DFT (LDA) gives Cu₂AgZn (space group P4mm) (remark: doubtful: it relaxed to a cell whose proportions differ from the given one's by over 8%) a formation energy of 0.0 eV atom⁻¹. DFT-HSE06 predicts that SrBi2O6 (space group P-31m) has a formation energy of -1.4 eV atom⁻¹. DFT-HSE06 gives Sn₂Ge₅Pb (space group R3m) a formation energy of 0.2 eV atom⁻¹. PET-OMAD-S (machine-learned potential) predicts that Pt₂AuCu (space group P4mm) has a formation energy of 0.0 eV atom⁻¹. PET-OMat-S (machine-learned potential) predicts that Sn₂ZrS₄Te₂ (space group P3m1) (remark: doubtful: it includes the strain energy of another functional's geometry) has a formation energy of -0.6 eV atom⁻¹. PBEsol+D3 gives Ba₃MgO₄ (space group P6₃/mmc) (remark: doubtful: it includes the strain energy of another functional's geometry) a formation energy of -2.3 eV atom⁻¹. PET-OMat-S (machine-learned potential) predicts that ordered SrRhGe₀.₅Si₀.₅ (space group P4mm) has a formation energy of -0.7 eV atom⁻¹. DFT-r2SCAN gives CdAg (space group P4/nmm) a formation energy of 0.0 eV atom⁻¹. When CdAg (Pm-3m) is measured, the formation enthalpy is -18 kJ/mol. DFT-HSE06 gives ScZrBi (space group P4/nmm) a formation energy of -0.6 eV atom⁻¹. DFT-PBEsol predicts that ordered Zn₀.₅Cd₀.₂₅Hg₀.₂₅S₀.₇₅Se₀.₂₅ (space group Pm) has a formation energy of -0.6 eV atom⁻¹. DFT-r2SCAN predicts that MoNb₂Si₂ (space group P4/mbm) has a formation energy of -0.6 eV atom⁻¹. DFT (LDA) gives Pt2Si2S5O (space group Cm) (remark: doubtful: it includes the strain energy of another functional's geometry) a formation energy of -0.8 eV atom⁻¹.